{"compound": "vacancy-ordered double perovskite rubidium hexabromopalladate", "method": "GGA-PBEsol", "calculated energy band gap [eV]": 0.43}
{"compound": "yttrium tantalate(110) slab", "space_group": "I4_1md, #109", "system": "d_slab = 9.8 Å", "experiment": "bulk YTaO4 (C2/c): optical gap 5.0 eV (single crystal, absorption edge from Tauc plots of polarized transmittance)", "method": "GGA-PBEsol", "calculated Eg (direct) [eV]": 3.793}
{"compound": "Pd5Pt", "space_group": "P-6m2, #187", "method": "EAM (force field)", "bulk modulus B0 [GPa]": 209}
{"compound": "FeCsF4", "space_group": "P4/nmm, #129", "system": "cesium-site rubidium (site 2 of 2), 1-in-4 replacement", "method": "r²SCAN", "remark": "not the ground state", "total magnetic moment per cell [Bohr magnetons]": 20, "largest atomic spin magnetic moment [Bohr magnetons]": 4.294}
{"compound": "TiBi2O5", "space_group": "Cmc2_1, #36", "system": "oxygen-site phosphorus (1-fold site), 1-in-20 replacement", "method": "r2SCAN+D3(BJ)", "remark": "doubtful: it includes the strain energy of another functional's geometry", "ΔE_sub [eV]": 5.70}
{"compound": "Cu5Au", "space_group": "Cmmm, #65", "system": "neutral gold vacancy defect, 36-site supercell", "method": "HSEsol", "electronic density of states near the Fermi level (within about 0.4 eV) [states/eV per atom]": 0.230}
{"compound": "PdMnYSi2", "system": "(100)-oriented slab, thickness ≈ 8 Å", "method": "SOGGA", "work function Φ [eV]": 4.15}
{"compound": "InZn2Ba4(11-20) slab", "space_group": "R-3m, #166", "system": "d_slab = 8.6 Å", "method": "r2SCAN+SOC", "remark": "doubtful: it includes the strain energy of another functional's geometry", "surface formation energy [J/m²]": 0.43}
{"compound": "Zr3SSe5", "space_group": "P31m, #157", "method": "GLLB-SC", "calculated Eg (direct) [eV]": 1.931}
{"compound": "Ni8LaCa3", "space_group": "R3m, #160", "system": "neutral calcium vacancy defect (next to 1 Ca, 3 La and 12 Ni), 36-atom supercell, elemental reference states", "method": "r²SCAN", "defect formation enthalpy ΔHf [eV]": 0.21}
{"compound": "AlCoCl6", "space_group": "C2, #5", "method": "SevenNet-l3i5 (machine-learned potential)", "remark": "doubtful: it includes the strain energy of another functional's geometry", "formation energy per atom [eV per atom]": -0.99}
{"compound": "WMo3", "space_group": "Fm-3m", "system": "Mn substituting for Mo (next to 8 Mo), 1 in 24", "method": "r²SCAN", "unit cell dimension a [Å]": 6.300, "avg. dopant–NN distance (8 neighbors) [Å]": 2.742}